First-principles data

Experiment gives H3PO4 (phase not stated) a density of 2.021 g/cm³ (195 K, gas volumetry). r2SCAN+D3(BJ) predicts that monoclinic H3PO4 (phosphoric acid) (Cm) has a ρ_calc of 2.334 g/cm3, an average nearest-neighbor distance of 1.108 Å, a lattice parameter a of 5.689 Å, a cell parameter along the b axis of 6.225 Å, a length of lattice vector c of 4.495 Å and a β (conventional cell) of 118.9 deg.
hybrid DFT (HSE06) gives orthorhombic CdPb3SSe3 (Imm2) (Imm2 chemical order, 50% hetero-pairs) a calculated energy gap of 0.85 eV.
Experimentally, Xe (fcc, Fm-3m) has an exciton binding energy of 1.02 eV (Wannier series Rydberg from n>1 states; n=1 exciton deviates, exciton series spectra). Experimentally, Xe (solid, Fm-3m) has a refractive index of 1.49 (40 K). HSE06+BSE predicts that Xe (Fm-3m) (started as fcc) has a binding energy of the lowest zero-momentum exciton of 1.586 eV, an excitation energy of the lowest-lying bright excitonic state of 5.798 eV and an index of refraction at 589 nm (excitons included) of 1.600.
As measured, unstrained Cs2AgBiBr6 (cubic double perovskite (elpasolite), Fm-3m) has a band gap of 2.1 eV (powder, diffuse reflectance UV-vis). HSE06@PBE gives cesium silver bismuth bromide double perovskite ((111) plane strained biaxially by +3%, remaining dimensions unchanged) a calculated energy gap of 2.14 eV.
DFT (r2SCAN) predicts that triclinic SrCaPd2CuGe3 (P1) (under uniaxial strain of +2% in the [001] direction) has an average volume per atom of 20.2 Å³ per atom.
DFT-PBEsol predicts that Pd5Au2Cu (I4/mmm) has an average volume per atom of 14.8 Å³ per atom.
DFT (LDA) gives Mo3Ir (Pm-3n) a DOS within ~0.2 eV of E_F of 1.224 states/eV per atom.
MACE-MPA-0 (machine-learned potential) gives Zr3TaC2 (Pm) (remark: doubtful: the cells may differ in a second way, such as a distortion that only some of them made, so their differences needn't come from the stated change) an energy relative to the P-3m1 ordering of -1.443 meV/atom.
WC gives monoclinic RbSc5Te8 (C2/m) a calculated E_g^dir of 0.538 eV.
vdW-DF2 gives monoclinic C6H6N2OS2 (P21) (1 GPa) a calculated energy gap of 1.58 eV.
hybrid DFT (HSE06) predicts that Co2RhAl (P4/mmm) has an average volume per atom of 13.0 Å³ per atom.
PET-OMat-S (machine-learned potential) gives monoclinic Ti6CSe2 (C2/m) an average volume per atom of 15.0 Å³ per atom.
DFT (r2SCAN) predicts that monoclinic Bi2InS4I (C2/m) ((001) in-plane biaxial strain of +3%) has an average volume per atom of 28.9 Å³ per atom.
MS-B86bl gives Ni5Mn3 (I4/mmm) a net spin moment of 1.78 Bohr magnetons per atom.
BEEF-vdW gives monoclinic CaLaY2Te4 (P2/m) (under uniaxial strain of +0.8% in the [001] direction) a calculated energy gap of 0.00 eV.
hybrid DFT (HSE06) gives rhombohedral HfTi2Cr2N5 (R3m) ((0001) in-plane biaxial strain of +1.6%) a DOS within ~0.2 eV of E_F of 0.159 states/eV per atom, a DOS spin polarization near E_F of -17.86 %, a highest spin magnetic moment among all atomic sites of 2.605 μB, a strain-induced change in total energy of 8.989 meV/atom and an average in-plane stress (σ_xx + σ_yy)/2 (tensile > 0) of 9.075 GPa.
DFT (LDA) gives rhombohedral CrGaB2O6 (R-3) (↑↑ spin arrangement) a net spin moment of 0.30 Bohr magnetons per atom.
DFT (r2SCAN) gives Zr3PbO (Cmcm) a DOS within ~0.2 eV of E_F of 0.687 states/eV per atom.
Experiment gives C8H10N2O3 (Cc) at ambient pressure a volume of 10.17 Å³/atom (223 K, diffraction). r2SCAN+D3(BJ) predicts that monoclinic C8H10N2O3 (Cc) (4 GPa) has an average volume per atom of 7.7 Å³ per atom.
Experiment gives unstrained La2O2S (P-3m1) a volume of 19.70 Å³/atom (diffraction). CHGNet 0.3.0 (machine-learned potential) predicts that hexagonal lanthanum oxysulfide (under uniaxial strain of -3% in the [1-100] direction) has an average volume per atom of 19.8 Å³ per atom.
DFT-PBEsol predicts that trigonal Au7Ni2Sn2Sb (P-3m1) has an average volume per atom of 19.0 Å³ per atom.
rev-vdW-DF2 predicts that monoclinic WHf2SSe5 (Cm) (in the unit cell of VHf2SSe5) has a calculated energy gap of 0.00 eV.
DFT (r2SCAN) predicts that hexagonal HfTaSi (P-62m) has a DOS within ~0.2 eV of E_F of 0.849 states/eV per atom.
hybrid DFT (HSE06) gives monoclinic SrAuSe2 (C2/m) (remark: doubtful: the cells may differ in a second way, such as a distortion that only some of them made, so their differences needn't come from the stated change) a lowest q = 0 optical phonon frequency ν_opt (minus sign if imaginary) of 32.73 1/cm.
rVV10 predicts that rhombohedral TiSHBr (R3m) has an extinction coefficient k at 193 nm of 1.381.
DFT (r2SCAN) predicts that stishovite (silica) has an energy per atom referenced to the Pa-3 structure of -400.5 meV/atom.
DFT (LDA) predicts that tetragonal Mg3Cd2ZnTe6 (P-4m2) (remark: doubtful: it includes the strain energy of another functional's geometry) has a heat of formation of -0.57 eV atom⁻¹.
r2SCAN+SOC predicts that tetragonal Na2MgBr2Cl2 (I4/mmm) has an average volume per atom of 26.0 Å³ per atom.
DFT-PBEsol predicts that monoclinic Ge3STe2 (Cm) (remark: without LO-TO splitting) has a top zone-centre optical mode of 223 1/cm.
DFT (r2SCAN) gives Mg3Zr2TaZn3Sn3 (P-1) (P-1 order with 56% unlike pairs) a heat of formation of -0.18 eV atom⁻¹.
rev-vdW-DF2 predicts that monoclinic GeTe3 (P21/m) has a heat of formation of 0.02 eV atom⁻¹.
DFT-PBEsol predicts that rhombohedral Nb3VC3 (R3m) has a DOS within ~0.2 eV of E_F of 0.469 states/eV per atom.